Computed values

| Crystal | Symmetry | Case | Functional | Remark | Result | experiment |
|---|---|---|---|---|---|---|
| TbLiS₂ | R3̄m, rhombohedral | - | MACE-MPA-0 (machine-learned potential) | - | enthalpy of formation -1.9 eV/atom | - |
| CsCl₃ | R3̄m, rhombohedral | - | DFT (LDA) | doubtful: it includes the strain energy of another functional's geometry | enthalpy of formation -1.2 eV/atom | - |
| Rh3Ru5 | I-4m2 | - | BEEF-vdW | - | volume per atom 14 Å3/atom | - |
| LiSbO3 | R-3c | - | mBEEF | - | hole effective mass (harmonic mean over directions) 2.406 m₀ | - |
| SrCaPd2CuGe3 | P1 | +1% uniaxial strain along [001] | DFT-HSE06 | - | calculated energy band gap 0.0 eV | - |
| C₅H₇N₁₁O₆ | P1̄, triclinic | at 2 GPa | r2SCAN+D3(BJ) | - | volume per atom 9 Å3/atom | C5H7N11O6 (P-1) at ambient pressure: volume = 9.97 Å³/atom (150 K, diffraction) |
| TlFeH₆ | R3̄, rhombohedral | - | DFT-PBEsol | not the ground state | magnetic moment 0.2 μB/atom | - |
| Ru₆CuRhAl₁₆ | C2/m, monoclinic | +1% biaxial strain in the (001) plane | DFT-r2SCAN | - | density of states within about 0.4 eV of the Fermi energy 0.229 states/eV per atom; energy difference ΔE with respect to the unstrained lattice 2.229 meV per atom; average in-plane normal stress (+ tensile, − compressive) 2.652 GPa | - |
| Cd2HgS2Se | Imm2 | - | Stillinger-Weber (force field) | - | bulk modulus 59 GPa | - |
| Ni6PtPd | Fm-3m | - | EAM (force field) | - | G_VRH 68.75 GPa; E_Hill 184.5 GPa; single-crystal elastic constant C11 246.5 GPa; single-crystal elastic constant C12 168.8 GPa; single-crystal elastic constant C44 100.7 GPa; ν (Hill average) 0.342 | - |
| Ti₂Co₃Ni₂Al₃ | P4mm, tetragonal | at 6 GPa | DFT-PBEsol | - | density of states within about 0.2 eV of the Fermi energy 0.764 states/eV per atom | - |
| Cd5BeS3Se3 | P3m1 | - | PET-MAD-S 1.6 (machine-learned potential) | - | single-crystal elastic constant C44 14.74 GPa; ν (Hill average) 0.368; longitudinal sound velocity vl (polycrystalline) 3.968 km s⁻¹; transverse wave speed cT in a polycrystalline solid 1.811 km s⁻¹; Debye temperature ΘD from the average sound velocity 207.5 K | - |
| Co₂Zn₂CdSn | Amm2, orthorhombic | - | MACE-MPA-0 (machine-learned potential) | - | bulk modulus 91 GPa | - |
| ScNi₂ | Fd3̄m, cubic | +1% uniaxial strain along [001] | DFT-r2SCAN | - | volume per atom 13 Å3/atom | unstrained ScNi2 (Fd-3m): volume = 13.84 Å³/atom (diffraction) |
| Co₆BGa₂ | P6̄2m, hexagonal | - | MVS | - | magnetic moment 1.0 μB/atom | - |
| AgRuNi₂C | P4/mmm, tetragonal | - | DFT-PBEsol | - | calculated energy band gap 0.0 eV | - |
| ordered Zr₅Mo₀.₅W₀.₅ | P1̄, triclinic | - | HSE12s | - | density of states within about 0.4 eV of the Fermi energy 1.072 states/eV per atom | - |
| Pd₂AlSn | P2₁/c, monoclinic | -0.8% uniaxial strain along [001] | CHGNet 0.3.0 (machine-learned potential) | - | volume per atom 18 Å3/atom | - |
| PbHg₂SnS₄ | Pmmm, orthorhombic | - | DFT-PBEsol | - | volume per atom 22 Å3/atom | - |
| ordered Al₂Sn₀.₅Ge₀.₅Te | I4̄, tetragonal | +1.2% uniaxial strain along [110] | DFT-r2SCAN | - | calculated Eg^dir 1.182 eV | - |
| Ni3Sb4 | C2/m | at 7.5 GPa | MVS | - | density of states within about 0.2 eV of the Fermi energy 0.457 states/eV per atom | - |
| KIF6 | R-3m | - | DFT-PBEsol | - | 50th-percentile optical transition energy 7.695 eV | - |
| RePtS2Se2 | Pm | - | rev-vdW-DF2 | - | average distance from the Re site to its 6 nearest neighbors 2.463 Å | - |
| NbAuIn | P6₃/mmc, hexagonal | - | AM05 | - | volume per atom 18 Å3/atom | - |